Simulation summary

When the (11$\bar{2}$0) surface of InBi [P$\bar{6}$m2] (slab thickness = 15.4 Å) is calculated with optPBE-vdW (remark: doubtful: it includes the strain energy of another functional's geometry), the surface energy is 0.4 J/m2.

When the (110) surface of Si4C [I41/amd] (9.9 Å film) is calculated with Tersoff (force field), the surface energy is 1.9 J/m2.

We ran hybrid DFT (HSE06) on the (110) surface of Pt [Fm-3m] (9.7 Å film) (remark: doubtful: it includes the strain energy of another functional's geometry) and found that its surface energy is 1.9 J/m2. As measured, Pt (Fm-3m) has a mean surface energy of 2.49 J/m² (by extrapolating the liquid's surface tension to 0 K).

When the (11-20) surface of SrCa2Zn2Si2 [R-3m] (4.2 Å film) is calculated with HSE12s (remark: doubtful: it includes the strain energy of another functional's geometry), the surface energy is 0.8 J/m2.

We ran SevenNet-l3i5 (machine-learned potential) on the (11$\bar{2}$0) surface of ScTe [P6$_3$/mmc] (slab thickness = 6.1 Å) and found that its surface energy is 0.5 J/m2.

When the (11$\bar{2}$0) surface of Ti$_4$C$_2$GeSn [P$\bar{6}$m2] (slab thickness = 6.2 Å) is calculated with vdW-DF (remark: doubtful: it includes the strain energy of another functional's geometry), the surface energy is 2.1 J/m2.

We ran DFT (r2SCAN) on the (111) surface of Sr [Im$\bar{3}$m] (slab thickness = 13.5 Å) and found that its surface energy is 0.5 J/m2.

When the (110) surface of η-Mn3N2 [I4/mmm] (5.9 Å film) is calculated with hybrid DFT (HSE06) (remark: not the ground state; doubtful: it includes the strain energy of another functional's geometry), the surface energy is 0.6 J/m2.